DFT results

crystal & space group & system & theory & remark & result & experimental value \\
\hline
LuPt$_2$Si$_2$ & No. 139 & - & RPBE & the lattice has imaginary phonons at 295 K in one or more functionals & lattice parameter a 4.2183 angstrom; c-axis length 9.7897 angstrom & a = 4.095, c = 9.939 Å (diffraction) \\
Hf$_{0.5}$Zr$_{0.5}$O$_2$ (polar orthorhombic Pca2₁) doped with Sr on 3.12% of the cation sublattice and charge-balanced by vacancies on 1.56% of O sites & - & (111) film, -3% biaxial strain, one Zr$_{16}$Hf$_{15}$SrO$_{63}$ SQS & DFT (LDA) & not checked against measurements & lattice parameter a 5.141 angstrom; b lattice parameter 4.954 angstrom; unit-cell parameter c 4.988 angstrom & - \\
wurtzite AlN with In on 33.3% of the cation sites & - & (0001) film at +3% biaxial strain, one quasi-random Al32In16N48 cell & DFT-PBEsol & not checked against measurements & lattice parameter a 3.344 angstrom; unit-cell parameter c 5.130 angstrom & - \\
layered hexagonal AlN alloyed with Zn and Mo (12.5% and 4.17% of the cation sublattice, respectively), flat layers imposed & - & no applied stress, one SQS realization with cell contents Al$_{40}$Zn$_6$Mo$_2$N$_{48}$ & r2SCAN+rVV10 & not checked against measurements & lattice parameter a 3.308 angstrom; unit-cell parameter c 4.251 angstrom & - \\
wurtzite AlN co-doped with Zn (8.33% of cation sites) and Hf (8.33% of cation sites) & - & (0001) film, +2% biaxial strain, one Al$_{40}$Zn$_4$Hf$_4$N$_{48}$ SQS & r2SCAN+rVV10 & not checked against measurements & lattice parameter a 3.225 angstrom; unit-cell parameter c 4.931 angstrom & - \\
InSb (indium antimonide) & No. 216 & - & DFT-PBEsol & - & lattice parameter a 6.518 angstrom & a = 6.46 Å \\
wurtzite GaN with Li on 4.17% of the cation sites and Ti on 8.33% of the cation sites & - & stress-free, one quasi-random Ga42Ti4Li2N48 cell & DFT (r2SCAN) & not checked against measurements & lattice parameter a 3.196 angstrom; unit-cell parameter c 5.182 angstrom & - \\
perovskite SrTiO$_3$ with 4 Sr replaced by Ba in a supercell of 8 formula units & - & one quasi-random cell, (001) film at -2% biaxial strain, space group P42mc, pseudocubic axes a ≤ b & DFT (LDA) & not checked against measurements; for one orientation of the dopants & lattice parameter a 3.823 angstrom; b-axis lattice constant 3.823 angstrom; c-axis length 4.005 angstrom; formula unit volume V$_{fu}$ 58.54 Å^3; average cation–anion–cation bond angle between linked octahedra 172.5 degrees & - \\